- monoclinic Mo3ZrN4 (P2/m, no. 10): SCAN mean atomic volume 10.5 Å³/atom
- cubic AlRuLa2O6 (Fm-3m, no. 225): SevenNet-0 (machine-learned potential) mean atomic volume 11.9 Å³/atom
- orthorhombic Sn2Pb2Au (Ccc2, no. 37): rev-vdW-DF2 formation energy -0.02 eV atom⁻¹
- hexagonal BiTeCl (P6_3mc, no. 186), ε_[0001] = -0.75%, uniaxial: rVV10 reciprocal of the direction-averaged inverse hole effective mass 0.636 m0, E_strained − E_unstrained 0.122 meV/atom, uniaxial stress (tension positive) -0.155 GPa
- CdMnSe2 (R-3m), +2.4% biaxial strain in the (0001) plane: PBEsol mean atomic volume 21.1 Å³/atom
- tetragonal NiCo2Fe3 (P4/mmm, no. 123): PBEsol formation energy 0.01 eV atom⁻¹
- Al3PAsSb (P3m1): PET-OMAD-S (machine-learned potential) lowest zone-centre optic mode frequency (negative when imaginary) 53.82 cm⁻¹
- tetragonal YAgCs2I6 (P4/mmm, no. 123): r²SCAN me* 0.55 m0
- tetragonal AlGa2P3 (I-4m2, no. 119): r²SCAN computed bandgap 1.89 eV
- rhombohedral GeSi5C5Sn (R3, no. 146), +2% (0001) biaxial strain, out-of-plane dimension fixed: MS2 me* 0.36 m0
- Ba2Sc4HfZrO12 (Pm): MACE-MPA-0 (machine-learned potential) mean atomic volume 13.1 Å³/atom
- wurtzite InSb (P63mc), at 0.5 GPa: MACE-MPA-0 (machine-learned potential) bulk modulus K 42 GPa [experiment: InSb (zincblende, F-43m) at ambient pressure: bulk modulus 47.4 GPa]
- rhombohedral SnBaO2 (R3m, no. 160): SevenNet-0 (machine-learned potential) formation energy -1.84 eV atom⁻¹
- tetragonal TiZrPb2O6 (I4mm, no. 107), +1.5% (001) biaxial strain, out-of-plane dimension fixed: PBEsol lowest zone-centre optic mode frequency (negative when imaginary) -38.49 cm⁻¹, mean high-frequency relative permittivity 6.790, direction-averaged n(0) 2.606, birefringence (ne − no) -0.050 [experiment: PbZr0.5Ti0.5O3 (alloy, P4mm): refractive index 2.54 (film, ellipsometry at 633 nm); PbZr0.5Ti0.5O3 (perovskite, P4mm): electronic permittivity 5.64 (film, spectroscopic ellipsometry)]
- YSi2TaO8 (I-4m2): SevenNet-0 (machine-learned potential) formation energy -2.96 eV atom⁻¹
- rhombohedral LaGaO3 (R-3c, no. 167): PET-MAD-S 1.6+D3(BJ) (machine-learned potential) (remark: without LO-TO splitting) top zone-centre optical mode 716 cm⁻¹
- GeSb2STe3, sheet, +0.8% uniaxial strain along a shortest lattice vector: PBEsol mean nearest-neighbour (NN) spacing 2.873 Å, thickness between the outermost atoms 10.40 Å, shortest Ge–X distance (X in the first shell) 2.773 Å, longest Ge bond length in the first coordination shell 2.782 Å, in-plane lateral strain -0.207 %
- orthorhombic TiZr2SiO8 (Cmmm, no. 65): r²SCAN lowest zone-centre optic mode frequency (negative when imaginary) -151.9 cm⁻¹
- YAgO3 (P63cm), at 8 GPa: PBE unit-cell parameter a 6.360 Å, c lattice constant 11.40 Å, mass density 6.110 g/cc, mean nearest-neighbour (NN) spacing 2.073 Å, shortest Y–X distance (X in the first shell) 2.267 Å, longest Y bond length in the first coordination shell 2.378 Å
- hcp Ir (P63/mmc): PBEsol aggregate compressional wave velocity VP 5.168 km/s, transverse acoustic velocity vT in polycrystalline form 2.673 km/s, elastic-constant Debye temperature TD 368.3 K [experiment: Ir (Fm-3m): longitudinal speed of sound 5.38 km/s (298 K); Ir (cubic, Fm-3m): transverse speed of sound 3.14 km/s (0 K), Debye temperature 420 K]
- WMoO6 (Fm-3m), +0.5% uniaxial strain along [111]: PBE unit-cell parameter a 7.644 Å, mass density 5.588 g/cc, mean nearest-neighbour (NN) spacing 1.909 Å, shortest Mo–X distance (X in the first shell) 1.908 Å, longest Mo bond length in the first coordination shell 1.908 Å, mean transverse strain ε_trans -0.180 %
- rhombohedral AuPt (R-3m, no. 166): WC average DOS within approximately ±0.2 eV of the Fermi level 0.612 states/eV per atom, average electron speed at the Fermi level 6.168 10⁵ m/s
- tetragonal Pd2BaSb2 (P4/mmm, no. 123), -1% (001) biaxial strain: CHGNet 0.3.0 (machine-learned potential) mean atomic volume 26.2 Å³/atom
- monoclinic Sn4S2TeSe (Pm, no. 6), at 3 GPa: MS2 (remark: doubtful: the gap is so narrow that the bands may be crossed or inverted) computed bandgap 0.08 eV